DFT results

At the LDA level, two-layer pseudowollastonite (CaSiO₃) (remark: doubtful: it includes the strain energy of another functional's geometry) shows a formation enthalpy of -3.46 eV atom⁻¹. Measurements on it find a formation enthalpy of -1628 kJ/mol, or -3.375 eV/atom (298 K, Kubaschewski's thermochemical tables).